Computed values

Within PBE+D3, a substitutional antimony impurity at the cadmium site (Sb<sub>Cd</sub>) in CdCl<sub>4</sub>Mg (C2/m) (1 out of 6) (remark: doubtful: it includes the strain energy of another functional's geometry) is found to have a substitution energy of 2.6 eV.
Within revPBE+D3(BJ), fluorite CdF<sub>2</sub> (Fm-3m) is found to have a theoretical smallest direct gap of 3.587 eV. In experiments on it, the smallest direct gap is 8.7 eV.
Within B3LYP, a substitutional nitrogen impurity at the carbon site (N<sub>C</sub>) (site 2 of 8) in C<sub>8</sub>GeSi<sub>7</sub> (R3m) (4.17% N doping) (remark: doubtful: the moment doesn't fit the electron count, so bands are partly filled on this k-mesh) is found to have a theoretical widest gap near the Fermi level of 2.479 eV, a theoretical gap between filled and empty levels of 0.000 eV, a net spin moment of the cell of 0.778 μB and a largest spin moment on one atom of 0.031 μB.
Within r²SCAN, the Fe2P-type GePt<sub>2</sub> (10-10) surface (11.9 Å thick layer) is found to have a work function of 5.1 eV.
An atomically thin sheet of 1T'-MoTe<sub>2</sub> (3L) was studied in r²SCAN+rVV10, where its cleavage energy equals 0.4 J/m².
Substitutional arsenic (As<sub>Ge</sub>) (site 2 of 2) in R8 Ge (1 out of 32) was studied in r²SCAN, where its density of states within about 0.4 eV of the Fermi level equals 0.164 states/eV per atom.
Within PBE+rVV10L, ZrCo6Ge6 (P-31m) is found to have a density of states within about 0.4 eV of the Fermi level of 0.756 states/eV per atom.
Within r²SCAN, the MgO<sub>2</sub>Zn (110) surface (P4/mmm) (10.6 Å thick layer) is found to have an ionization potential of 4.6 eV.